Computed values

HSE06 hybrid DFT predicts that Hf3TaPd2Sb6 (space group Fmm2, no. 42) has a density of states within about 0.4 eV of the Fermi level of 0.382 states/eV per atom and an energy of mixing from Ta2PdSb3 and Hf2PdSb3 in the P-4m2 structure of 2.522 meV/atom. DFT (PBEsol) predicts that Sr2AlVO6 (space group Fm-3m, no. 225) has an energy of formation of -3.0 eV per atom. revTPSS predicts that inverse Heusler Mn2FeGa (space group F-43m, no. 216) (-3% biaxial strain in (001), no Poisson relaxation) (remark: doubtful) has a net moment of 0.3 μB per atom. As measured, unstrained Mn2FeGa (tetragonal Heusler (D0_22-type), I4/mmm) has a saturation moment per atom of 0.1775 μB (5 K, magnetometry). DFT (PBEsol) predicts that AgLaPt (space group P4/nmm, no. 129) has a lowest optical phonon at the zone centre (negative if imaginary) of 64.31 cm⁻¹, a resistivity from phonons at 300 K (in the basal plane) of 16.24 μΩ cm, a resistivity from phonons at 300 K (along c) of 18.74 μΩ cm, an electron-phonon coupling constant λ of 0.292 and an electrons' mean free path at 300 K of 10.57 nm.